Calculated properties

Formula  Space group  Case  Functional  Remark  Calculated band-gap energy [eV]  experiment
Cu3GeO4  -  (010) film, about 11 Å thick (on the ordered crystal's own axes)  r2SCAN  -  0.00  -
Mn2Fe2Co  R3m  -  PBEsol  -  0.00  -
Ni5Si2  Cccm  (110) surface, 10.0 Å film  HSE03  -  0.00  -
Ti3RhPt2  P4/mmm  -  HSE06  -  0.00  -
LaYMg6  P4/mmm  -  HSE06  -  0.00  -
Ir3Si  -  (101) film, thickness of about 11 Å, with substitution of the outermost Ir by Pt  HSE06  -  0.00  -
GaTe  R-3m  sheet, 1 layer  HSE06+D3  -  2.16  GaTe (C2/m): band gap 1.67 eV (nanostructure, 4 layers, room-temperature photoluminescence peak)
Sn2ZrTiS4Se4  P-1  -  vdW-DF-C09  -  0.00  -
AgInS2O8  C2/m  -  HSE03  -  3.98  -
Hf2Zr3N4 (10-10)  P-3m1  11.1 Å thick film  LDA  -  0.00  -
Nb2Rh  I4/mcm  -  HSE06  -  0.00  -
MgLaRhGe2  I-4m2  (100) surface, 12.5 Å film  r²SCAN+SOC  -  0.00  -
Mg5TiIr6  Immm  -  HISS  -  0.00  -
WPt2Cu  Cmmm  -  HSE06  -  0.00  -
Ca2Cu3NiAs4  P-4m2  -  PBEsol  -  0.00  -
In5NP2As2 (0 1 0)  Cm  4.1 Å thick film  HISS  -  2.67  -
MgCo2B2  I4/mmm  -  PBEsol+DMFT  -  0.00  -
CuGa2PS2  I-4m2  -  HSE06  -  1.59  -
CsAgRuBrCl5  P1  -  PBEsol  doubtful: the gap is so narrow that the bands may be crossed or inverted  0.05  -
ScZrBi  -  (001) film, approximately 8 Å thick, indexed in the unit cell of the ordered structure  HSE12s  -  0.00  -
BaAuGe (11-20)  P-6m2  11.1 Å thick film  PBEsol  -  0.00  -
La2Rh2Pd (1 0 0)  Immm  9.1 Å thick film  vdW-DF2  -  0.00  -
Hg2ZnTe3  P3m1  -  r²SCAN+D3(BJ)-ATM  doubtful: the gap is so narrow that the bands may be crossed or inverted  0.06  -
Pd5Ag  -  (010) film, ≈12-Å-thick layer  HSE06  -  0.00  -
MgHgZnS3  Imm2  (010) surface, 4.0 Å film  r2SCAN  -  2.32  -
LuGaC  P21/m  -  HSE06  -  0.00  -
Tl2TeCl4IBr  I4  -  ωB97X  -  6.79  -
W2Pt4Ni3  C2/m  -  HSE06  -  0.00  -
BaNiF6  -  (11-20) film, about 11 Å thick  HSE12  -  4.35  -
MnNiSn  P63/mmc  -  HSE06  -  0.00  -
Co7Ga3  C2/m  -  HSE06  -  0.00  -
YbFe4Ge2  P42/mnm  -  HSE06  -  0.00  -